Calculations on K2NaVO8 (I-42m) with DD-RSH-CAM yield a computed Eg (direct) of 6.278 eV.
Calculations on Mg3Zn2Se5 (C2/m) with PBEsol+U yield a computed Eg (direct) of 0.762 eV.
With RS-DDH, we obtain for KYO2 (P63/mmc) a computed Eg (direct) of 6.679 eV.
Calculations on ordered Mg0.5Cd0.5Te0.5S0.5 (Pm) ([001], [010] shear strain component = +1.8%) with GGA-PBEsol yield a computed Eg (direct) of 1.067 eV.
Calculations on Zn6SeTe5 (P3m1) with LDA yield a computed Eg (direct) of 0.654 eV.
With GGA-PBEsol, we obtain for PbHfO3 (R3m) (under biaxial strain of -2.25% in the (0001) plane) a computed Eg (direct) of 2.899 eV. Measurements on unstrained PbHfO3 (perovskite, Pbam) find a band gap of 3.4 eV (optical measurement).
With SCAN0, we obtain for HgGa4As4S (R3m) a computed Eg (direct) of 1.845 eV.
With r2SCANh, we obtain for Ga2Al2P3Sb (P3m1) a computed Eg (direct) of 0.640 eV.
With GGA-PBEsol, we obtain for Be2GePbP4 (I-4) (remark: doubtful: the gap is so narrow that the bands may be crossed or inverted) a computed Eg (direct) of 0.666 eV.
With GGA-PBEsol, we obtain for InTaO4 (C2/m) (under uniaxial strain of +1.5% in the [010] direction, other dimensions fixed) a computed Eg (direct) of 3.876 eV.
With r2SCAN50, we obtain for Zn2Cd4SeTe5 (P3m1) (under biaxial strain of +1.5% in the (0001) plane) a computed Eg (direct) of 3.643 eV.
Calculations on Ca3Tl3SeS2Cl3 (Cm) (-2% [100] uniaxial strain) with HSE06 yield a computed Eg (direct) of 3.520 eV.
Calculations on Ba2SrBi2 (P-3m1) with vdW-DF2 (remark: doubtful: the gap is so narrow that the bands may be crossed or inverted) yield a computed Eg (direct) of 0.107 eV.
With LDA, we obtain for HfSn2S4Se2 (Cm) (+1.2% biaxial strain in the (001) plane) a computed Eg (direct) of 0.560 eV.
Calculations on Mg2FeH6 (Fm-3m) (P = 20 GPa) with GW (G₀W₀@PBE) yield a computed Eg (direct) of 3.175 eV.
With HISS+SOC, we obtain for MgCuTeF (P4/nmm) a computed Eg (direct) of 1.452 eV.
Calculations on MgCd3S4 (P-43m) (-2.4% biaxial strain in the (001) plane) with DD-PBE0 yield a computed Eg (direct) of 2.955 eV.
With HSE06, we obtain for Rb2TeBr4I2 (C2/m) a computed Eg (direct) of 2.610 eV.
Calculations on CuCd2GaSe4 (I-4) with LDA (remark: doubtful: the gap is so narrow that the bands may be crossed or inverted) yield a computed Eg (direct) of 0.027 eV.
With evGW@r2SCAN, we obtain for RbK2Cl3 (P-3m1) a computed Eg (direct) of 8.930 eV.
With r2SCAN+rVV10, we obtain for ordered Mg0.2Cd0.8S0.4Se0.6 (R3m) (-3% [0001] uniaxial strain) a computed Eg (direct) of 1.406 eV.
With GGA-PBEsol, we obtain for Cs2HfBr6 (Fm-3m) (constrained to the Cs2HfI6 lattice) a computed Eg (direct) of 3.364 eV.
With DD-PBE0, we obtain for M'-YTaO4 (P2/c) a computed Eg (direct) of 6.673 eV. In the lab, YTaO4 (C2/c) shows a band gap of 5.0 eV (transmittance).
With B1WC, we obtain for TlPO4 (I-4) a computed Eg (direct) of 4.374 eV.
With GGA-PBEsol, we obtain for Ag2CdZrSe2Te2 (Fmm2) a computed Eg (direct) of 0.683 eV.
With HISS, we obtain for Ba3In2As3P (C2) (P = 1 GPa) a computed Eg (direct) of 1.798 eV.
Calculations on LaPtBiO6 (P312) with HISS yield a computed Eg (direct) of 4.476 eV, a hole eff. mass (directional harmonic avg.) of 1.984 m_e, a Voigt–Reuss–Hill shear modulus of 58.76 GPa, an aggregate Young's modulus Y (VRH) of 156.1 GPa, a C11 of 265.9 GPa and a C12 of 141.6 GPa.
With HSE06, we obtain for NaYSeTe (I212121) (under biaxial strain of -0.8% in the (001) plane) a computed Eg (direct) of 3.267 eV.
With RS-DDH, we obtain for In4Se3S (R3m) (+1% uniaxial strain along [11-20]) a computed Eg (direct) of 1.221 eV.
With LDA, we obtain for GaBP2 (P3m1) (+1% uniaxial strain along [1-100]) a computed Eg (direct) of 0.927 eV.
Calculations on Ba2SrTe3 (P-3m1) with r2SCAN0 yield a computed Eg (direct) of 3.790 eV.
Calculations on TiSiO4 (P63mc) with HSE06 yield a computed Eg (direct) of 5.948 eV.